DFT results

We ran HSE on CsRbAl2S4 (C2) (-3% uniaxial strain along [010]) and found that its computed minimum direct band gap is 4.509 eV.

We ran HSE on Al2In2P3Sb (Amm2) and found that its computed minimum direct band gap is 1.278 eV.

When Ag3SiF7 (Cm) is calculated with HSE, the computed minimum direct band gap is 3.179 eV.

When AlBa3O4F (I4/mcm) is calculated with HSE, the computed minimum direct band gap is 5.485 eV.

When TiIn2F6 (C2/m) ([001], [010] shear strain component = +3%) is calculated with HSE, the computed minimum direct band gap is 2.431 eV.

We ran r²SCAN on monoclinic ZrO2 (P2_1/c) (P = 5 GPa) and found that its computed minimum direct band gap is 4.366 eV. Experimentally, ZrO2 (monoclinic, P21/c) at ambient pressure has a smallest direct gap of 5.3 eV (electron energy loss spectroscopy).

We ran r2SCAN+D3(BJ) on β-Si3N4 (P6_3/m) ([0001], [1-100] shear strain component = +1.12%) and found that its computed minimum direct band gap is 5.205 eV. Experiment gives unstrained Si3N4 (c (cubic), Fd-3m) a band gap of 4.8 eV.

When Al2GaP3 (P3m1) (-2.4% isotropic strain within the (0001) plane) is calculated with LDA, the computed minimum direct band gap is 2.185 eV.

When In4CdSb4S (R3m) is calculated with B1WC, the computed minimum direct band gap is 0.290 eV.

When KFrBr2 (R-3m) is calculated with r²SCAN, the computed minimum direct band gap is 4.547 eV.

When YSc2GaN4 (Pmmm) (on the lattice of YSc2InN4) is calculated with HSEsol, the computed minimum direct band gap is 1.560 eV.

When ZrMgN2 (R-3m) (+2% biaxial (0001) strain at constant perpendicular cell length) is calculated with GLLB-SC, the computed minimum direct band gap is 3.566 eV.

We ran r2SCANh on Cd3Zn2SSe4 (Imm2) and found that its computed minimum direct band gap is 1.915 eV.

We ran HISS+SOC on orthorhombic InYO3 (P = 6 GPa) and found that its computed minimum direct band gap is 5.608 eV.

When GaAgS2 (Cc) (using the AuGaS2 cell parameters) is calculated with HSE, the computed minimum direct band gap is 2.280 eV. Experimentally, unstrained GaAgS2 (I-42d) has a band gap of 2.56 eV.

When LaLiSe2 (R-3m) is calculated with GGA-PBEsol, the computed minimum direct band gap is 2.303 eV.

We ran DD-r2SCANH on Ba4Po3S (Pm-3m) and found that its computed minimum direct band gap is 2.808 eV.

We ran DD-r2SCANH on PtTiSi (F-43m) (P = 6 GPa) and found that its computed minimum direct band gap is 2.458 eV.

When TaKAs2 (I-42d) (+0.8% isotropic strain within the (001) plane) is calculated with HSE, the computed minimum direct band gap is 1.130 eV, the E_strain is 0.438 meV per atom and the ⟨σ_∥⟩ (tension positive) is 0.257 GPa.

We ran rev-vdW-DF2 on CdI2-type MgCl2 and found that its computed minimum direct band gap is 5.327 eV. Experiment gives MgCl2 (R-3m) a band gap of 9.2 eV.

When Cd3Hg2S5 (I-4m2) is calculated with GGA-PBEsol, the computed minimum direct band gap is 0.339 eV.

We ran HSE on GaB2P2Sb (P3m1) (P = 5 GPa) and found that its computed minimum direct band gap is 1.295 eV.

When Zn2Rb2PAs (P-6m2) is calculated with MS2, the computed minimum direct band gap is 0.691 eV.

When Mg4KSb3 (P4/mmm) is calculated with HSE, the computed minimum direct band gap is 1.625 eV, the direction-averaged hole mass m_h (harmonic mean) is 0.468 mₑ, the elastic stiffness constant C11 is 63.98 GPa, the elastic stiffness constant C12 is 8.50 GPa, the elastic stiffness constant C13 is 8.16 GPa and the elastic stiffness constant C33 is 34.79 GPa.

When Ag2CdGeCl6 (R3) is calculated with B3PW91, the computed minimum direct band gap is 4.236 eV.

When SnLi2O3 (Cmmm) is calculated with SCAN0, the computed minimum direct band gap is 5.551 eV.

When ZnMgSi2Sb3P (P1) (+1.6% strain applied along the [001] axis) is calculated with TASK, the computed minimum direct band gap is 1.578 eV.

When HgZn2PI3 (Pm) (using the Zn2HgAsI3 cell parameters) is calculated with GGA-PBEsol, the computed minimum direct band gap is 1.400 eV.

When LiNbO3-type ZnSnO3 (R3c) is calculated with DD-r2SCANH, the computed minimum direct band gap is 4.132 eV. In the lab, it shows a band gap of 3.4 eV.

We ran rev-vdW-DF2 on CdCN2 (R-3m) ([0001], [11-20] shear strain component = +1.5%) and found that its computed minimum direct band gap is 2.293 eV.

We ran HISS+SOC on AgCuBeGeS4 (I-4) and found that its computed minimum direct band gap is 2.107 eV.

When c-Zr3N4 (I-43d) (-0.5% isotropic strain within the (110) plane) is calculated with DD-RSH-CAM, the computed minimum direct band gap is 1.511 eV. Experiment gives unstrained Zr3N4 (cubic Th3P4 type, I-43d) a band gap of 1.6 eV (direct; spectroscopy combined with theory, soft X-ray spectroscopy).